1. Mo1 Se4 Ti1 (space group P-6m2), uniaxial [0001] strain of -0.75%: GFN1-xTB (tight binding) (remark: doubtful: it relaxed to a cell whose proportions differ from the given one's by over 8%) mean atomic volume 19.7 A^3/atom
2. L10 CoPt, P = 6 GPa: PBEsol mean atomic volume 12.6 A^3/atom; vs experiment: CoPt (P4/mmm) at ambient pressure: volume 13.34 Å³/atom (diffraction)
3. ordered Ta₀.₅Nb₀.₅B (space group Amm2), uniaxial [100] strain of +3%: PBEsol mean atomic volume 11.3 A^3/atom
4. Cu1 Ti1 (space group P-6m2): AM05 mean atomic volume 13.7 A^3/atom; vs experiment: Cu1 Ti1 (P4/mmm): volume 14.08 Å³/atom (diffraction)
5. Ag1 In1 (space group P-6m2), +3% isotropic strain within the (0001) plane: PET-OMat-S (machine-learned potential) mean atomic volume 22.3 A^3/atom
6. O6 Si2 Zr1 (space group C2): LDA mean atomic volume 13.4 A^3/atom
7. inverse Heusler Mn2CoGe (space group F-43m): LDA mean atomic volume 11.0 A^3/atom
8. WMoIrPt (space group Pmm2): SCAN mean atomic volume 14.5 A^3/atom
9. C2 N3 Nb5 (space group R-3m): PBE mean atomic volume 11.0 A^3/atom
10. Ir2TlSn2 (space group P-3m1): PBEsol mean atomic volume 19.9 A^3/atom
11. Al5PAs4 (space group R3m), +1% biaxial strain in the (0001) plane: GFN1-xTB (tight binding) mean atomic volume 21.9 A^3/atom
12. Ca1 Mg14 W1 (space group P-6m2): PBEsol mean atomic volume 22.2 A^3/atom
13. La2 Ni1 O6 Sn1 (space group P2₁/c), +0.5% isotropic strain within the (001) plane: MACE-MPA-0 (machine-learned potential) mean atomic volume 13.3 A^3/atom
14. GaAl7N8 (space group P3m1): PET-OMat-S+D3(BJ) (machine-learned potential) mean atomic volume 10.5 A^3/atom
15. As1 O3 Ru1 (space group R3m), +0.8% isotropic strain within the (0001) plane: LDA mean atomic volume 12.5 A^3/atom
16. hexagonal tungsten trioxide (space group P6/mmm), P = 8 GPa: r2SCAN mean atomic volume 14.5 A^3/atom; vs experiment: WO3 (P6/mmm) at ambient pressure: volume 14.99 Å³/atom (diffraction)
17. Nb1 O6 Pb2 Sn1 (space group P4/mmm): MACE-MPA-0 (machine-learned potential) mean atomic volume 14.0 A^3/atom
18. Ba4 Hf1 O12 Sn3 (space group Im-3m): PBE mean atomic volume 14.7 A^3/atom
19. cubic perovskite SrNbO₃ (space group Pm-3m): optB86b-vdW mean atomic volume 13.5 A^3/atom; vs experiment: SrNbO3 (Pnma): volume 13.07 Å³/atom (diffraction)
20. O1 S1 Ta1 (space group Pmn2₁), P = 1.5 GPa: PBE mean atomic volume 15.5 A^3/atom
21. sodium sulfide (space group P6₃/mmc): PET-OMAD-S (machine-learned potential) mean atomic volume 20.0 A^3/atom; vs experiment: Na2S (Fm-3m): volume 23.39 Å³/atom (diffraction)
22. Mg1 O3 Zn2 (space group Cm), +1.6% isotropic strain within the (001) plane: rigid-ion Morse (force field) mean atomic volume 11.8 A^3/atom
23. Ba1 O6 Pb1 Ti2 (space group P4/mmm), -1.5% isotropic strain within the (001) plane: PBEsol mean atomic volume 12.1 A^3/atom
24. ordered Mg₀.₅Zn₀.₅O (space group P3m1), +3% isotropic strain within the (0001) plane: PBE mean atomic volume 12.9 A^3/atom
25. ordered Mg₀.₇₅Zn₀.₂₅O (space group R-3m): MACE-MPA-0+D3(BJ) (machine-learned potential) mean atomic volume 9.5 A^3/atom
26. Cs2 F6 Mo1 Na1 (space group Fm-3m), +1.2% isotropic strain within the (111) plane: PET-OMat-S (machine-learned potential) mean atomic volume 18.7 A^3/atom
27. CSiGe2 (space group R3m): GFN1-xTB (tight binding) mean atomic volume 18.2 A^3/atom
28. Ag1 Au1 Sn3 (space group C2), uniaxial [100] strain of +4.5%: r2SCAN mean atomic volume 23.8 A^3/atom
29. As1 In2 N1 (space group P3m1), +1.5% isotropic strain within the (0001) plane: PET-OMat-S (machine-learned potential) mean atomic volume 22.7 A^3/atom
30. MgCu3O4 (space group Amm2): MACE-MPA-0 (machine-learned potential) mean atomic volume 12.4 A^3/atom
31. BaSrZr2O6 (space group Cmcm): MACE-MPA-0 (machine-learned potential) mean atomic volume 14.9 A^3/atom
32. Sb2 Se2 Te1 (space group R-3m): LDA mean atomic volume 27.3 A^3/atom; vs experiment: Sb2 Se2 Te1 (R3m): volume 28.79 Å³/atom (diffraction)